Compound & Symmetry & System & Method & Remark & Result & lab value \\
\hline
BaTaF6 & R-3 & - & HSE06 & - & calculated E$_g$^dir 2.36 eV; calculated band gap including spin-orbit coupling 2.24 eV & - \\
Ca1 Hg2 Pd9 & No. 166 & (10-11) slab & r²SCAN & - & electron work function 4.05 eV & - \\
V2Fe & I4/mmm & - & r²SCAN & - & ρ$_{calc}$ 6.81 g/cm³; energy relative to competing phases 2 meV/atom; cohesive energy per atom 4.76 eV atom⁻¹; electronic density of states at the Fermi level N(E$_F$) 0.67 per eV per atom & - \\
Ruddlesden–Popper Ba$_3$Zr$_2$O$_7$ & - & (0 0 1) slab & the study of adsorption in HSE06+D4 (starting from r2SCAN's structures) & - & adsorption energy of fluorine from HSE06 with the D4 dispersion correction 0.83 eV & - \\
Al3 Yb1 & No. 194 & - & r²SCAN & - & formation energy from the elements -0.36 eV atom⁻¹ & Al3 Yb1 (Pm-3m): formation enthalpy -130 kJ/mol, or -0.337 eV per atom (give or take 0.021, by direct calorimetry) \\
Al1 Ca1 Ru1 & No. 74 & - & r²SCAN & - & atomic volume 18.7 Å³ per atom & - \\
Bi3 Nb2 Sc3 & No. 193 & (0001) slab & r2SCAN+rVV10 & - & surface energy γ 1.23 J/m^2 & - \\
Mo1 Pb15 S16 & No. 139 & - & r2SCAN+rVV10 & - & atomic volume 25.7 Å³ per atom & - \\
w-BAs & - & - & r2SCAN+rVV10 & - & modulus of rigidity 140 GPa; E 316 GPa & BAs (cubic, F-43m): Young's modulus 388 GPa (single crystal); BAs (zinc blende, F-43m): shear modulus 128 GPa (single crystal, from measured elastic constants) \\
Pd5 Sr1 & No. 191 & (11-20) slab & r²SCAN & - & surface energy γ 1.38 J/m^2 & - \\
Be1 Mg15 O16 & No. 216 & - & LDA & - & total magnetic moment per atom 0.00 μB/atom & - \\
NaGdO2 & I41/amd & - & HSE06 & - & calculated E$_g$^dir 5.45 eV & - \\
Ba2 Cs1 O6 Re1 & No. 14 & - & r²SCAN & - & formation energy from the elements -2.42 eV atom⁻¹ & - \\
Au1 B1 Ge30 Ni24 Pt7 Si1 & No. 1 & - & r²SCAN & - & formation energy from the elements -0.28 eV atom⁻¹ & - \\
K1 Pt2 & No. 227 & - & r²SCAN & - & atomic volume 19.4 Å³ per atom & - \\
Al3 In1 P4 & No. 215 & neutral indium vacancy defect ($\mathrm{Vac_{In}}$) & r²SCAN & - & total magnetic moment change ΔM upon vacancy formation 3 μ_B & - \\
Al3 Mn4 & No. 12 & - & r²SCAN & - & formation energy from the elements -0.17 eV atom⁻¹ & - \\
Be1 Cs2 O8 Ti3 & No. 4 & (1 0 0) slab & r²SCAN & - & IP 4.67 eV & - \\
O1 Si3 Zr5 & No. 193 & - & r²SCAN & - & atomic volume 16.8 Å³ per atom & - \\
In1 Mo1 N1 O5 Sr2 & No. 36 & (0 1 0) slab & r²SCAN & perhaps lowered by a distortion & surface energy γ 0.54 J/m^2 & - \\
BaRh4Al4 & P4/mmm & - & r²SCAN & - & total magnetic moment per atom 0.00 μB/atom & - \\
SrIrAl4 & Pmma & (102) surface & r²SCAN & - & surface energy γ 1.17 J/m^2 & - \\
post-titanite CaGe$_2$O$_5$ & - & - & r2SCANh & - & formation energy from the elements -2.29 eV atom⁻¹ & - \\
O3 Sr1 Ta1 & No. 62 & neutral oxygen vacancy defect ($\mathrm{Vac_{O}}$) & r²SCAN & - & total magnetic moment change ΔM upon vacancy formation 0.00 μ_B & - \\
CuAu-ordered Ga2SbAs & P-4m2 & - & the study of doping limits (r2SCAN+rVV10, against HSE06's band edges) & - & E$_F$ − E$_V$ at the p-type doping limit -0.92 eV; n-type dopability limit below the conduction-band minimum (CBM) -0.47 eV & - \\
Ga1 Ge1 Mo1 & No. 43 & slab: large & r²SCAN & +2.53 eV on another face & C adsorption energy (r2SCAN) 1.92 eV & - \\
Al1 Cd1 Cs1 Te3 & No. 20 & - & r2SCAN+rVV10 & - & atomic volume 37.8 Å³ per atom & - \\
As1 Fe2 Ni1 Te2 & No. 63 & (0 0 1) slab, slab: large & RPBE & - & E$_{ads}$(O) from RPBE 1.87 eV; ΔE$_{ads}$(OH) at the RPBE level 1.28 eV; RPBE adsorption energy of O relative to that of OH 0.60 eV & - \\
Ba2 Na1 S4 Si1 Sr2 & No. 111 & - & HSE06 & - & calculated VBM–CBM gap 0.80 eV & - \\
Li4 Mg1 N4 Zn3 & No. 215 & - & r²SCAN & - & atomic volume 9.7 Å³ per atom & - \\
Si2 Tc1 W7 & No. 123 & element: Si & r²SCAN & - & surface energy γ of the lowest-energy face in its most stable termination 2.30 J/m^2; work function Φ for the most stable facet and termination 4.45 eV; Si fraction of the lowest-energy surface in top view 80 % & - \\
Cd2 I12 Zn5 & No. 11 & neutral cadmium vacancy defect ($\mathrm{Vac_{Cd}}$), μ_Cd at the Cd-rich limit & r2SCAN+rVV10 & - & formation energy 0.57 eV & - \\